r²SCAN+rVV10 predicts that GaSe (gallium selenide) (C2/m, no. 12) has a cell volume per atom of 25 Å3/atom. Experiment gives GaSe (P63/mmc) a volume of 24.13 Å³/atom (diffraction).
r²SCAN with HSE06 band edges gives Be on Ga's site in wurtzite GaN (P63mc) a (0/-) CTL above the VBM of 0.14 eV and a (0/-) CTL below the CBM of 3.06 eV. Experimentally, GaN (P63mc) has a defect level above the valence band of 250 meV (for Be, acceptor). Experimentally, GaN (wurtzite, P63mc) has a defect level above the valence band of 200 meV (for Be, acceptor, approximate, photoluminescence).